formula, space group, system, functional, remark, result, lab value
klockmannite CuSe, P63/mmc, -0.75% biaxial strain in the (0001) plane, DFT-PBE, -, density of states within about 0.4 eV of the Fermi energy 0.345 states/eV per atom; strain energy per atom 1.432 meV atom⁻¹; ⟨σ∥⟩ (tension positive) -1.393 GPa, -
Ba3VO5, I4/mcm, -, DFT (LDA), doubtful, unit-cell parameter a 7.096 Å, -
beta-Sn, I41/amd, at 1 GPa, DFT-PBEsol, -, unit-cell parameter a 5.778 Å; unit cell dimension c 3.153 Å; mass density 7.491 g cm⁻³; nearest-neighbor distance averaged over all atoms 2.995 Å; distance from tin to the closest atom in its first coordination shell 2.995 Å; maximum first-shell Sn–neighbour separation r_max 3.153 Å, "Sn (tetragonal, I41/amd) at ambient pressure: a = 5.832, c = 3.182 Å (powder, 298 K, X-ray diffraction); Sn (β (white, body-centred tetragonal), I41/amd) at ambient pressure: density = 7.29 g/cm³"
RuNiSi2, P21, -1.6% uniaxial strain along [001], DFT-PBEsol, -, maximum first-shell Si–neighbour separation r_max 2.906 Å; mean transverse normal strain 0.530 %, -
ZnSiN2, P-6m2, -, PET-MAD-S 1.6 (machine-learned potential), doubtful: it includes the strain energy of another functional's geometry, formation energy per atom 0.3 eV/atom, -
Pb5Ge3O8, Cm, -1% biaxial strain in the (010) plane, rev-vdW-DF2, -, strain energy per atom 0.685 meV atom⁻¹; ⟨σ∥⟩ (tension positive) -0.482 GPa, -
zinc-blende SnC, -, -, PET-OMat-S (machine-learned potential), -, formation energy per atom 0.7 eV/atom, -
Mn2PtPd, Pmmm, -, PET-OMat-S (machine-learned potential), doubtful: it relaxed to a cell whose proportions differ from the given one's by over 8%, GH 50.33 GPa; Hill Young's modulus EH 132.6 GPa, -
Sn2GeSi, P-4m2, -, DFT-PBEsol, -, C44 42.79 GPa; VRH Poisson's ratio 0.248; estimated Vickers hardness (empirical correlation) 5.163 GPa; isotropic aggregate VP 4.491 km/s; S-wave velocity of the polycrystalline material 2.599 km/s; Debye temperature from elastic constants 283.7 K, -
GeSb2S4, I-4m2, -, PBE+SOC, doubtful: it includes the strain energy of another functional's geometry, formation energy per atom -0.1 eV/atom, -
Ca4Al6O13, I-43m, -3% biaxial strain in the (001) plane, DFT-PBE, -, average volume per atom 15 Å3/atom, unstrained Ca4Al6O13 (I-43m): volume = 15.12 Å³/atom (diffraction)
Si3Sb4, P63, -, DFT-PBE, -, average volume per atom 33 Å3/atom, -
Li2TaNbO6, R3, -0.8% biaxial strain in the (0001) plane, DFT-PBEsol, -, unit-cell parameter a 5.086 Å; unit cell dimension c 13.84 Å; mass density 6.165 g cm⁻³; nearest-neighbor distance averaged over all atoms 1.919 Å; distance from lithium to the closest atom in its first coordination shell 2.011 Å; maximum first-shell Li–neighbour separation r_max 2.257 Å, -
spinel MgIn2O4, Fd-3m, -, DFT (LDA), -, minimum optical phonon frequency ω_min at the Γ point (imaginary modes negative) 79.11 cm^-1, -
Co2AsBr, P3m1, at 4 GPa, DFT-r2SCAN, -, Fermi-level density of states 0.377 states/eV per atom; average Fermi velocity 2.998 10⁵ m/s; DOS spin polarization near EF -23.03 %; largest atomic spin magnetic moment 1.835 Bohr magnetons, -
In4Se3S, P3m1, -, PBE+D3(BJ), -, average volume per atom 29 Å3/atom, -